Task: estimate the DFT (r2SCAN) result for orthorhombic RbNa$_{2}$H$_{3}$ [Immm] (uniaxial [001] strain of +0.75%).
Answer: lowest optical phonon at the zone centre (negative if imaginary) 75.32 cm⁻¹

Q: What does r2SCAN+rVV10 give for cubic Laves phase LaRh$_{2}$?
A: The formation energy is -0.73 eV per atom.

Task: estimate the PET-OMAD-S (machine-learned potential) result for monoclinic GaAl$_{2}$N$_{2}$P [P2$_{1}$].
Answer: elastic Debye temperature 650.6 K

Q: What does DFT (r2SCAN) give for monoclinic Sc$_{2}$In$_{2}$YN$_{5}$ [C2/m]?
A: The lowest optical phonon at the zone centre (negative if imaginary) is 116.9 cm⁻¹, the mean lattice thermal conductivity at 300 K is 8.200 W/(m K) and the mean lattice thermal conductivity at 300 K with a single isotope of each element is 8.204 W/(m K).

Q: What does r2SCAN+D3(BJ) give for monoclinic Mo$_{3}$S$_{4}$SeTe [Cm]?
A: The lattice constant a is 13.06 Å, the lattice constant b is 3.252 Å, the lattice constant c is 9.973 Å, the density is 5.839 g/cm³, the mean distance to the nearest neighbour is 2.444 Å and the β of the conventional cell is 123.3 °.

Task: estimate the DFT-PBEsol result for tetragonal YRh$_{2}$GeAs [I4mm].
Answer: bulk modulus 149 GPa

Q: What does DFT-PBEsol give for TaCu2Al [Fm-3m]?
A: The resistivity at 300 K is 29.1 μΩ cm.

Experimentally, CaO (Fm-3m) at ambient pressure has an electronic permittivity of 3.27. Experimentally, CaO (cubic, Fm-3m) at ambient pressure has a refractive index of 1.837 (293 K).
Task: estimate the DFT-PBEsol result for rock-salt burnt lime [Fm-3m] (at 8 GPa).
Answer: mean electronic relative permittivity 3.889, long-wavelength refractive index (mean over directions) 1.972 and birefringence (extraordinary less ordinary index) 0.000

Q: What does DFT (r2SCAN) give for monoclinic ordered K$_{0.25}$Na$_{0.25}$Li$_{0.5}$BeP [C2/m]?
A: The formation energy is -0.59 eV per atom.

Q: What does GFN1-xTB (tight binding) give for NbWSSe3 [P3m1] (at 4 GPa)?
A: The volume is 16.8 Å³ per atom.

Task: estimate the PET-OMAD-S+D3(BJ) (machine-learned potential) result for In2Ga2STe3 [P3m1].
Answer: bulk modulus 34 GPa

Task: estimate the hybrid DFT (HSE06) result for orthorhombic Fe$_{6}$Sn$_{3}$Si$_{2}$Ge [Immm].
Answer: volume 12.6 Å³ per atom